Calculated properties

- Pd₈Mg (I4/mmm, #139), (110)-oriented surface, 11.7 Å slab: SCAN+rVV10 density of states within about 0.2 eV of the Fermi level 1.190 states/eV per atom
- CoIrTa₄ (P4/mcc, #124), neutral Co_Ir, 24 atoms per supercell: N12 density of states within about 0.4 eV of the Fermi level 0.924 states/eV per atom
- V₂Ga₂O₇ (C2/m, #12), (110)-oriented surface, 14.6 Å slab: SCAN+rVV10 net magnetic moment 0.18 μB per atom
- GaIn₂Te₂Se (Imm2, #44): PET-OMAD-S (machine-learned potential) shear modulus (Hill average) 18.59 GPa, Young's modulus (Hill average) 49.51 GPa, Poisson's ratio (Hill average) 0.332, longitudinal speed of sound in a polycrystal 3.310 km/s, transverse speed of sound in a polycrystal 1.661 km/s, elastic Debye temperature 187.2 K
- GaS (R3̄m, #166), Al_Ga, 25% Al substitution: HSE06+D3 calculated widest gap near the Fermi level 2.382 eV, calculated gap between filled and empty levels 2.382 eV [experiment: GaS (3-layer polytype, R-3m): band gap 2.55 eV (film, room-temperature photoluminescence)]
- Co₂Lu₂Y₂Mg₃ (P2/m, #10): hybrid DFT (HSE06) formation energy -0.03 eV per atom
- Sn₃K₂Te₅ (C2/m, #12): SevenNet-l3i5+D3(BJ) (machine-learned potential) formation energy -0.52 eV per atom
- Os2O2BrCl3 (C2): r²SCAN+D3(BJ) (remark: doubtful) density of states within about 0.4 eV of the Fermi level 0.250 states/eV per atom
- Pb₃S₂Se (P4/mmm, #123), neutral V_Pb (next to 6 S), 24-atom supercell, referenced to the pure elements: DFT (r2SCAN) (remark: doubtful) formation energy 2.87 eV
- AlPd₂Pt (I4/mcm, #140), (101)-oriented surface, 4.4 Å slab: DFT (r2SCAN) surface energy 1.64 J/m²
- Heusler TiCo2Al (Fm-3m): DFT (r2SCAN) density of states within about 0.4 eV of the Fermi level 0.346 states/eV per atom, spin polarisation near the Fermi level 86.38 %, largest spin moment on one atom 0.808 μB [experiment: ordered moment 0.35 μB (for Co)]
- AlAu₄Mg₂Sr (R3̄m, #166), neutral Alᵢ, 32-atom supercell, referenced to the pure elements: DFT (r2SCAN) formation energy 0.34 eV
- MnLa₂MgC (P4/mmm, #123), N_C, 1 of 6 replaced: DFT (r2SCAN) lattice constant a 5.486 Å, lattice constant c 3.901 Å, mean distance from the doped site to its 2 nearest neighbours 1.978 Å, change in volume per atom -0.658 %
- V4Au2CN (P-3m1): r²SCAN+rVV10 density of states within about 0.4 eV of the Fermi level 0.647 states/eV per atom
- LiBeAs (P63mc): DFT (PBEsol) (remark: without LO-TO splitting) highest zone-center phonon frequency 508 cm⁻¹
- In₄TeS₃ (Fmm2, #42): DFT (PBEsol) volume 26.2 Å³ per atom